Computed values

YSnBi (Cmcm) by r2SCAN+rVV10 => stiffness coefficient c<sub>11</sub> 110 GPa, stiffness coefficient c<sub>12</sub> 37.1 GPa, stiffness coefficient c<sub>13</sub> 61.5 GPa, stiffness coefficient c<sub>22</sub> 81.8 GPa, stiffness coefficient c<sub>23</sub> 37.9 GPa, stiffness coefficient c<sub>33</sub> 115 GPa
CaYGa (Cmcm) by r2SCAN => volume 30 A^3/atom
nitronium nitrate (N<sub>2</sub>O<sub>5</sub>) by r2SCAN+rVV10 shifted to the HSE06 gap => zero-frequency electronic refractive index 1.73, clamped-ion dielectric permittivity ε(∞) 3.00, n(589 nm) 1.77, long-wavelength Δn 0.163, double refraction for 589 nm light 0.169, Abbe number 22
FeAuBr<sub>3</sub>Cl (P1) by HSE06 => maximum magnitude of the atomic-sphere moment μ(Fe) 3.85 μB, maximum magnitude of the atomic-sphere moment μ(Cl) 0.17 μB, maximum magnitude of the atomic-sphere moment μ(Br) 0.16 μB
V<sub>2</sub>Rh<sub>3</sub>In (P4/mmm) by r2SCAN => lightness (L*) 81, CIE 1976 a* coordinate 1, CIELAB b* -1, C*<sub>ab</sub> 1
CsPbPdF<sub>6</sub> (Imma) by HSE06 => maximum magnitude of the atomic-sphere moment μ(Pd) 0.61 μB
Cs<sub>2</sub>KCa<sub>2</sub>Br<sub>7</sub> (I4/mmm) by r2SCAN+rVV10 => energy offset between the first and second valence bands 0.00 eV
Ba<sub>2</sub>PtGa<sub>7</sub> (P-4m2) by r2SCAN => volume 22 A^3/atom
BaCaMgSe<sub>3</sub> (Cmcm) by r2SCAN+rVV10 => hole mass parallel to the c-axis 0.44 m₀, effective hole mass parallel to a 1.6 m₀, effective mass of holes in the b direction 4.2 m₀
VMoFe<sub>2</sub> (P4/mmm) by r2SCAN => stiffness coefficient c<sub>11</sub> 271 GPa, stiffness coefficient c<sub>12</sub> 101 GPa, stiffness coefficient c<sub>13</sub> 126 GPa, stiffness coefficient c<sub>33</sub> 262 GPa, stiffness coefficient c<sub>44</sub> 97.0 GPa, stiffness coefficient c<sub>66</sub> 83.5 GPa
Ni2Si (Cmcm) by r2SCAN => bare Drude plasma energy 4.38 eV, lowest bare plasma energy over all polarisations 3.59 eV, energy of the lowest plasmon mode 19.84 eV, quasi-static Q<sub>LSPR</sub> (−ε<sub>1</sub>/ε<sub>2</sub>) at 633 nm 0.37, percentage of solar radiation absorbed by an opaque slab 39 %, visible light transmission (VLT) through a 10 nm film 29 %; vs measured: Ni2Si (Pnma): plasma energy = 2.4 eV (optical)
ZnAl<sub>10</sub>O<sub>16</sub> (R3m) by r2SCAN + SOC => valence-band spin-splitting energy 0.00 meV, conduction-band spin splitting 0.00 meV
Li<sub>2</sub>PtBr<sub>6</sub> (P-31m) by r2SCAN+rVV10 => m<sub>e</sub>* (∥ ab) 3.9 m₀, effective electron mass in the c direction 1.6 m₀
PuSbOSe<sub>2</sub> (P4/nmm) by r2SCAN+rVV10 => magnitude of m<sub>s</sub>(Pu) with SOC 4.06 μB, net spin moment μ<sub>S</sub> from a spin-orbit calculation 4.62 μB per formula unit
NdRhIn (P-62m) by r2SCAN => first-neighbor distance r(Rh–In) 2.77 Å, first-neighbor distance r(Nd–Rh) 3.05 Å
Ba4CaCu2Cr4F28 (C2) by HSE06 => maximum magnitude of the atomic-sphere moment μ(Cr) 2.41 μB, maximum magnitude of the atomic-sphere moment μ(Cu) 0.82 μB
Fe3CoGa (Cm) by r2SCAN => stiffness coefficient c<sub>46</sub> 38.7 GPa
Sr2OIBr (No. 12) by HSE06 => computed bandgap energy 4.8 eV
Cs<sub>2</sub>KNbPo<sub>4</sub> (I-42m) by r2SCAN shifted to the HSE06 gap + SOC => computed absorption onset relative to the band gap 0.03 eV, threshold energy for direct absorption of 10 per micrometer 1.77 eV, direct absorption coefficient at 589 nm 20 per μm, ideal solar cell efficiency η (thickness L = 0.5 μm, direct absorption) 31.7 %
BaZnOS (Pca2<sub>1</sub>) by HSE06 => computed bandgap energy 3.1 eV; vs measured: BaZnOS (Cmcm): band gap = 3.9 eV (powder, diffuse reflectance)
K<sub>3</sub>CuH<sub>4</sub> (Pmmn) by r2SCAN => electron DOS mass m<sub>de</sub> 1.7 m₀, effective density of states at the conduction band edge at 300 K 5.6e+19 cm⁻³, gap to the next-higher conduction band 0.15 eV, valence-band hole effective mass 2.1 m₀, hole DOS mass m<sub>dh</sub> 3.8 m₀, N<sub>V</sub> (300 K) 1.8e+20 cm⁻³
ZnNbF<sub>6</sub> (P-1) by r2SCAN => conduction-band effective mass at 5° from [110] 5.3 m₀, conduction-band effective mass at 9° from [1−10] 9.5 m₀, conduction-band effective mass at 11° from the normal to the (001) plane 12 m₀
K<sub>3</sub>Tl(SO<sub>4</sub>)<sub>2</sub> (P-3m1) by HSE06 => computed smallest direct band-gap energy E<sub>g</sub>,dir 5.42 eV, computed electronic band gap E<sub>g</sub> with SOC included 5.07 eV, computed E<sub>g</sub>^dir (with SOC) 5.18 eV
BaAg<sub>2</sub>NpBr<sub>8</sub> (P-1) by r2SCAN+rVV10 => volume 32 A^3/atom